Simulation summary

Within PET-OMat-S (machine-learned potential), TaNbN2 (#123) is found to have an enthalpy of formation of -0.90 eV per atom.
Within LDA, CdZn3O4 (Cm) (remark: doubtful: it includes the strain energy of another functional's geometry) is found to have an enthalpy of formation of -1.49 eV per atom.
wurtzite zinc selenide (#186) was studied in LDA, where its enthalpy of formation equals -0.56 eV per atom. In experiments on ZnSe (F-43m), the formation enthalpy is -164 kJ/mol (experimental value from handbooks).
WTiS2Se2 (#156) was studied in LDA (remark: doubtful: it includes the strain energy of another functional's geometry), where its enthalpy of formation equals -0.97 eV per atom.
schafarzikite (FeSb2O4) was studied in GGA-PBE, where its enthalpy of formation equals -1.21 eV per atom.
beta-silicon nitride was studied in GGA-PBE (remark: doubtful: it includes the strain energy of another functional's geometry), where its enthalpy of formation equals -1.00 eV per atom. In the lab, it shows a formation enthalpy of -828 kJ/mol (powder, 298.15 K, fluorine combustion calorimetry).
Within r²SCAN, Mg2CdZnS4 (#156) (remark: doubtful: it includes the strain energy of another functional's geometry) is found to have an enthalpy of formation of -1.25 eV per atom.
Within r²SCAN, Y5Si3Ge (#193) is found to have an enthalpy of formation of -0.76 eV per atom.
Y2Cr2O3S3 (P-4m2) was studied in LDA (remark: doubtful: it includes the strain energy of another functional's geometry), where its enthalpy of formation equals -1.99 eV per atom.
PbHgSeTe (#156) was studied in PET-OMat-S (machine-learned potential), where its enthalpy of formation equals -0.26 eV per atom.
Within GGA-PBEsol, Sr3Co2O5Br2 (#139) is found to have an enthalpy of formation of -1.98 eV per atom.
Within LAK, cubic PbZrO3 (Pm-3m) (remark: doubtful: it includes the strain energy of another functional's geometry) is found to have an enthalpy of formation of -2.81 eV per atom.
Within PBE+U, MgGd2Ge2 (#127) is found to have an enthalpy of formation of -0.75 eV per atom.
Within GGA-PBE, ZrSi (zirconium monosilicide) (#63) is found to have an enthalpy of formation of -0.50 eV per atom. Experiment gives ZrSi (phase not stated) a formation enthalpy of -155 kJ/mol, or -0.802 eV/atom (298 K).
ZrTaSi2 (#26) was studied in GGA-PBE (remark: doubtful: it includes the strain energy of another functional's geometry), where its enthalpy of formation equals -0.67 eV per atom.
Within GGA-PBE, AgAl5Se8 (#216) is found to have an enthalpy of formation of -0.74 eV per atom.
Within PBE+U, Rb2Pd3CrO6 (R-3m) is found to have an enthalpy of formation of -1.47 eV per atom.
Within GGA-PBEsol, Sc3InO4Se2 (Amm2) is found to have an enthalpy of formation of -2.47 eV per atom.
Within GGA-PBEsol, Rh4SiAs (#166) is found to have an enthalpy of formation of -0.57 eV per atom.
Within GGA-PBE, Li2TaNbO6 (#5) (remark: doubtful: it includes the strain energy of another functional's geometry) is found to have an enthalpy of formation of -2.61 eV per atom.
GeGa2Te4 (#166) was studied in optB86b-vdW (remark: doubtful: it includes the strain energy of another functional's geometry), where its enthalpy of formation equals -0.15 eV per atom.
MnPt6Si (#123) was studied in GGA-PBEsol (remark: not the ground state), where its enthalpy of formation equals -0.34 eV per atom.
Within GGA-PBEsol, BaAu2Se2 (#139) is found to have an enthalpy of formation of -0.68 eV per atom.
Sc3Ti2N3O4 (I-4m2) was studied in GGA-PBEsol, where its enthalpy of formation equals -2.30 eV per atom.